First-principles data

NaCl-type potassium iodide was studied in PET-OMAD-S+D3(BJ) (machine-learned potential), where its volume equals 39.8 A^3/atom. In experiments on it, the volume is 44.09 Å³/atom (diffraction).

Within r²SCAN, rock-salt ZrN [Fm-3m] is found to have a volume of 12.1 A^3/atom. In the lab, ZrN (Fm-3m) shows a volume of 11.99 Å³/atom (diffraction).

Within r2SCAN+rVV10, CoAgInSb [Pmn2$_{1}$] is found to have a calculated E$_{g}$ of 0.00 eV.

Al2NP [P3m1] (-1.2% biaxial strain in the (0001) plane) was studied in PBEsol, where its volume equals 14.7 A^3/atom.